First-principles data

Calculations on Ag1 Li1 Ti4 in P4/mmm with BEEF-vdW yield a formation energy per atom of 0.06 eV atom⁻¹.
With r2SCAN meta-GGA, we obtain for Ba1 Mg4 Pb2 Si1 in P4/mmm a formation energy per atom of -0.34 eV atom⁻¹.
With DD-RSH-CAM, we obtain for α-LiAlO2 in R-3m a calculated electronic band gap of 10.61 eV.
Calculations on ordered ScAl0.5In0.5 in Fm-3m with WC yield an average DOS within approximately ±0.2 eV of the Fermi level of 0.522 states/eV per atom and an average vF of 2.817 10⁵ m/s.
Calculations on ordered Cd0.25Mg0.75O in P-4m2 with DFT (PBEsol) yield a mean atomic volume of 12.9 Å3/atom.
With DFT (PBEsol), we obtain for ordered Ta0.5Nb0.5As2 in Cm (ε = +3% along [001], all other strain components zero) a lowest zone-center optical phonon frequency (negative if imaginary) of 120.8 cm^-1.
Measurements on unstrained V3Ir (Pm-3n) find a volume of 13.70 Å³/atom (diffraction). Calculations on A15 V3Ir ((111) plane strained biaxially by +1.2%) with r2SCAN meta-GGA yield a mean atomic volume of 13.6 Å3/atom.
As measured, In1 Pt3 (Pm-3m) has a volume of 15.86 Å³/atom (diffraction). With BEEF-vdW, we obtain for In1 Pt3 in P63/mmc a mean atomic volume of 17.0 Å3/atom.
Calculations on I6 Nb1 O2 Ta1 in Cm with DFT (PBEsol) (remark: doubtful) yield a reciprocal of the direction-averaged inverse hole effective mass of 0.830 m0.
Calculations on N3 Nb2 Ta1 in P4/mmm with r2SCAN meta-GGA yield a calculated density of 8.898 g/cm3, an avg. NN distance rNN of 2.098 Å, an average distance d_avg from Nb to the 4 nearest atoms of 2.132 Å and an average distance d_avg from Ta to the 4 nearest atoms of 2.098 Å.
With r2SCAN meta-GGA, we obtain for Al3 Co2 Sr1 in P6/mmm (remark: without LO-TO splitting) a highest Γ-point phonon frequency of 397 cm^-1.
Calculations on Hf1 S3 in P21/m (+1% [100] uniaxial strain) with HSE06+D3 yield a maximum first-shell bond length around sulfur of 2.715 Å and an average lateral strain of -0.110 %.
Calculations on CaScSb in P4/nmm with HSE06 hybrid DFT yield a c33 of 104.5 GPa, a c44 of 32.92 GPa, a νH of 0.216, a vL (polycrystal) of 4.899 km/s, a speed of sound (shear waves, polycrystal) of 2.949 km/s and a ΘD (elastic) of 323.1 K.
Calculations on Al2In2N2PAs in Pmm2 (+1% biaxial strain in the (100) plane) with MACE-MPA-0 (machine-learned potential) (remark: doubtful: it relaxed to a cell whose proportions differ from the given one's by over 8%; without LO-TO splitting) yield a highest Γ-point phonon frequency of 604 cm^-1.
Calculations on Nb1 Si2 Ti1 in C2/m with DFT (PBEsol) yield an average DOS within approximately ±0.2 eV of the Fermi level of 0.563 states/eV per atom, an average vF of 4.668 10⁵ m/s, a shear modulus (VRH average) of 66.19 GPa, a Young's modulus E in the Hill approximation of 174.1 GPa, a ħω_p (directional average) of 5.372 eV and a mean ρ0 × λ over crystal directions of 10.19 10⁻¹⁶ Ω m².
Calculations on Au2CdHfSe2Te2 in Fmm2 with AM05 yield a calculated electronic band gap of 0.38 eV.
Calculations on Ag1 Bi1 F4 in I41/amd with MGGAC yield an average electron effective mass of 1.17 m0.
With rev-vdW-DF2, we obtain for Ca1 S4 Sb2 in R-3m an incompressibility of 38 GPa.
With DFT (PBEsol), we obtain for Cu1 Ga1 Hg2 S2 Se2 in P1 a formation energy per atom of -0.37 eV atom⁻¹.
With PET-OMat-S (machine-learned potential), we obtain for In4GaP2Sb3 in R3m a lowest zone-center optical phonon frequency (negative if imaginary) of 26.09 cm^-1.
With DFT (PBEsol), we obtain for Cd2 Hg1 S3 in Cmc21 a mean atomic volume of 24.9 Å3/atom.
Calculations on In1 Se1 in I4/mcm with DFT (PBEsol) yield a maximum phonon frequency at Γ (simulation cell) of 229.1 cm^-1.
With r²SCAN+rVV10, we obtain for Ga2 Ni1 S4 in C2/m (-4.5% [010] uniaxial strain) a total magnetic moment per atom of 0.00 μB/atom.
Calculations on Cd1 Hg2 S3 Te1 Zn1 in Amm2 with DFT-LDA yield a mean atomic volume of 25.2 Å3/atom.
With HSE06 hybrid DFT, we obtain for Sn4O2F2IBr in Cmm2 a calculated electronic band gap of 2.32 eV.
With r2SCAN meta-GGA, we obtain for Al3 Ti2 W1 in P-3m1 a mean atomic volume of 15.6 Å3/atom.
Calculations on Cu1 La1 P1 in P63/mmc with DFT (PBEsol) yield a bulk resistivity at room temperature of 50.4 μΩ cm.
Calculations on Al2 Cu1 Ni1 Pt2 in R3m with PET-OMat-S (machine-learned potential) yield a lowest zone-center optical phonon frequency (negative if imaginary) of 60.46 cm^-1.
Calculations on As1 In1 O3 in Pna21 with DFT (PBEsol) yield a ΘD (elastic) of 399.9 K.
Calculations on Sc2AsSe in P63/mmc with r2SCAN meta-GGA yield a mean atomic volume of 20.6 Å3/atom.
When InP (P63mc) is measured, the band gap is 1.42 eV (nanostructure, 300 K, photoluminescence). Calculations on wurtzite InP in P63mc (+0.75% uniaxial strain along [1-100]) with SCAN+rVV10 yield a calculated electronic band gap of 1.05 eV.
Calculations on Ba2 Ni1 Zn1 in R3m with r2SCAN meta-GGA (remark: without LO-TO splitting) yield a highest Γ-point phonon frequency of 151 cm^-1.